DFT results

monoclinic Sc2WO5 (space group C2/m, no. 12) by r²SCAN -> heat of formation -3.13 eV/atom
orthorhombic Ti6NbGa (space group Amm2, no. 38) by GGA-PBEsol -> calculated energy gap 0.00 eV
rhombohedral Zr4MoC5 (space group R-3m, no. 166) by r²SCAN+DMFT at 600 K with a fixed double counting, paramagnetic -> DMFT gap in the paramagnetic phase 0.0 eV, m*/m_DFT from DMFT 1.09, γ_DMFT per f.u. 7.5 mJ/(mol K²), instantaneous local moment from dynamical mean-field theory 1.75 μB, long-time μ_loc (DMFT) 0.12 μB
orthorhombic Li2BeCl4 (space group Pmn21, no. 31) by r²SCAN0 -> calculated energy gap 8.82 eV
cubic Fe3Ni24AlSi4 (space group Pm-3m, no. 221) by r²SCAN -> ρ_calc 8.36 g/cm^3, E_hull (compound itself excluded from the hull) 25 meV/atom, crystal binding energy relative to isolated atoms 4.92 eV/atom, Fermi-level density of states 0.63 per eV per atom
trigonal Hg15Ni13O28 (space group P-3, no. 147) by r²SCAN -> cell volume per atom 13.0 Å3/atom
cubic Th3SbAs3 (space group P213, no. 198) by HSE06 -> calculated energy gap 0.39 eV
tetragonal YMgFeCoGe2 (space group P-4m2, no. 115) by r²SCAN -> ρ_calc 5.88 g/cm^3, E_hull (compound itself excluded from the hull) 130 meV/atom, crystal binding energy relative to isolated atoms 4.21 eV/atom, Fermi-level density of states 0.37 per eV per atom
Ba6Hf3TaMoTcO18 (space group P63mc) by r²SCAN -> ρ_calc 7.85 g/cm^3, E_hull (compound itself excluded from the hull) 17 meV/atom, crystal binding energy relative to isolated atoms 6.64 eV/atom
hexagonal TaFeB (space group P-62m, no. 189) by r²SCAN -> elastic shear modulus 186 GPa, E-modulus 452 GPa
orthorhombic FeInO3(011) surface (space group Pna21, no. 33) by r²SCAN (remark: may be polar) -> specific surface energy 1.05 J/m2
rhombohedral Ta2Fe3Co (space group R-3m, no. 166), double counting: fixed, kelvin: 600 by r²SCAN+DMFT at 600 K with a fixed double counting, paramagnetic -> DMFT gap in the paramagnetic phase 0.0 eV
cubic barium monoxide (space group F-43m, no. 216) by r²SCAN, harmonic -> lowest optical phonon frequency ω_opt(Γ) in r2SCAN (< 0 if imaginary) 263 1/cm, r2SCAN maximum zone-center phonon frequency without the nonanalytic correction 263 1/cm, min. cell-doubling phonon freq. (r2SCAN, imaginary as negative) 41 1/cm, frequency of the most unstable phonon mode from r2SCAN (negative, or 0 if all modes are stable) 0 1/cm, highest r2SCAN phonon frequency 425 1/cm, centre of gravity of the r²SCAN vibrational density of states 189 1/cm [experimental value: BaO (Fm-3m): highest zone-centre phonon 146 cm⁻¹ (infrared TO mode)]
trigonal TiMnRu2Si2(11-20) surface (space group P-3m1, no. 164), no spin by GGA-PBEsol -> specific surface energy 2.51 J/m2
hexagonal La3NiBSe7 (space group P63, no. 173) by r²SCAN -> cell volume per atom 24.3 Å3/atom
full-Heusler Co2MnGe by r²SCAN -> highest magnetic moment on any atom 3.17 μB, spontaneous magnetization 1.27 T, modulus of the electron spin polarization P(EF) 80 %, ferromagnetic stabilization energy relative to the lowest competing magnetic order 150 meV per magnetic atom [experimental value: ordered moment 3.61 μB (for Mn, spin moment, neutron scattering), saturation magnetisation 1.259 T (L21)]
Gd3In5S12 (space group P3m1) by r²SCAN -> cell volume per atom 26.0 Å3/atom
tetragonal ordered Mg2Ge0.25Si0.75O4 (space group P-4m2, no. 115) by r²SCAN -> calculated energy gap 5.21 eV
Sr3MnAsF5 (space group R-3m) by r²SCAN+U -> cell volume per atom 18.4 Å3/atom
orthorhombic NaMnTe2 (space group Pnnm, no. 58) by a learned potential, on a structure that the potential relaxed and DFT didn't -> mean atomic volume of the structure optimised with a machine-learned potential and not with DFT 27.83 Å3/atom, MLFF formation energy E_form of the MLFF-optimised structure without DFT re-optimisation -0.662 eV/atom, machine-learned force field energy above the hull of competing phases (MLFF-optimised geometry, not optimised by DFT) 65 meV/atom
tetragonal Nb2VGa (space group P42/mmc, no. 131) by r²SCAN -> magnetic moment per atom 0.00 μB per atom
triclinic InRhVO6 (space group P-1, no. 2) by r²SCAN -> cell volume per atom 13.0 Å3/atom
trigonal Mg5Ni2O8 (space group P-3m1, no. 164) by r²SCAN -> highest magnetic moment on any atom 1.72 μB, spontaneous magnetization 0.00 T, ferromagnetic stabilization energy relative to the lowest competing magnetic order -100 meV per magnetic atom
rhombohedral CaHfGe2 (space group R-3m, no. 166) by r²SCAN -> heat of formation -0.47 eV/atom
FeIn2Se3S (space group P41) by r²SCAN+rVV10 -> highest magnetic moment on any atom 3.40 μB, spontaneous magnetization 0.00 T, ferromagnetic stabilization energy relative to the lowest competing magnetic order -33 meV per magnetic atom
triclinic BaPt2O5 (space group P-1, no. 2) by r²SCAN -> heat of formation -1.28 eV/atom
rhombohedral vanadium mononitride (space group R-3m, no. 166) by GGA-PBEsol -> ρ_calc 6.46 g/cm^3, E_hull (compound itself excluded from the hull) 35 meV/atom, Fermi-level density of states 0.27 per eV per atom [experimental value: VN (Fm-3m): density 6.13 g/cm³ (298 K)]
Mn4Rh2AlGe (space group I4mm) by r²SCAN -> heat of formation -0.41 eV/atom
monoclinic BeAl2GeN4 (space group Pc, no. 7) by r²SCAN -> calculated smallest direct gap 4.46 eV
tetragonal WFeSi2 (space group P4/nmm, no. 129) by r²SCAN -> highest magnetic moment on any atom 2.67 μB, spontaneous magnetization 0.54 T, modulus of the electron spin polarization P(EF) 21 %, ferromagnetic stabilization energy relative to the lowest competing magnetic order 32 meV per magnetic atom
tetragonal Cu2ZrO4 (space group I41/a, no. 88) by HSE06 -> calculated smallest direct gap 3.31 eV, calculated SOC-corrected band gap 3.15 eV
orthorhombic Y2Cu2O5 (space group Pbam, no. 55) by r²SCAN+U -> elastic shear modulus 62 GPa, E-modulus 163 GPa